PET-OMAD-S (machine-learned potential) predicts that MgSnN2 [R3m] has a lowest optical phonon at the zone centre (negative if imaginary) of 122.1 cm⁻¹.
PET-OMAD-S (machine-learned potential) gives InGaPAs [P3m1] (at 4 GPa) a lowest optical phonon at the zone centre (negative if imaginary) of 41.91 cm⁻¹.
PET-OMat-S (machine-learned potential) gives the Fe-Pt-Pd-Ni compound Fe₂PtPdNi₈ [P2/m, No. 10] a lowest optical phonon at the zone centre (negative if imaginary) of 79.13 cm⁻¹.
As measured, unstrained SrFBr (P4/nmm) has a refractive index of 1.711 (powder, at 589 nm, along c, grain immersion in white light). PBE predicts that matlockite-type SrFBr [P4/nmm, No. 129] (ε_[110] = -2%, uniaxial) has a lowest optical phonon at the zone centre (negative if imaginary) of 80.82 cm⁻¹, a mean electronic relative permittivity of 3.161 and a long-wavelength refractive index (mean over directions) of 1.778.
PBE gives ordered In₀.₅Al₀.₅P₀.₅Sb₀.₅ [R3m, No. 160] (ε_[112̄0] = -1%, uniaxial) a lowest optical phonon at the zone centre (negative if imaginary) of 51.05 cm⁻¹.
PBEsol gives ordered Ga₀.₇₅Al₀.₂₅As₀.₇₅Sb₀.₂₅ [P3m1, No. 156] a lowest optical phonon at the zone centre (negative if imaginary) of 40.68 cm⁻¹.
rev-vdW-DF2 gives BN [Fmm2] (+0.75% biaxial strain in the (010) plane) a lowest optical phonon at the zone centre (negative if imaginary) of 747.5 cm⁻¹.
PBEsol predicts that the bismuth chromium oxide BiCrO₃ [R32, No. 155] (ε_[0001] = -3%, uniaxial) has a lowest optical phonon at the zone centre (negative if imaginary) of 80.29 cm⁻¹.
MACE-MPA-0 (machine-learned potential) predicts that the Sc-V-Pt compound ScVPt₂ [Amm2, No. 38] has a lowest optical phonon at the zone centre (negative if imaginary) of 59.93 cm⁻¹.
PET-OMat-S (machine-learned potential) gives ordered TaSi₀.₅Ge₁.₅ [Amm2, No. 38] a lowest optical phonon at the zone centre (negative if imaginary) of 91.70 cm⁻¹.
MACE-MPA-0 (machine-learned potential) gives the Hf-Au-Mg-Al compound Hf₄AuMgAl₆ [C2/m, No. 12] a lowest optical phonon at the zone centre (negative if imaginary) of 64.75 cm⁻¹.
PBEsol gives the gallium aluminum antimonide GaAl₅Sb₆ [Pmm2, No. 25] a lowest optical phonon at the zone centre (negative if imaginary) of 45.08 cm⁻¹.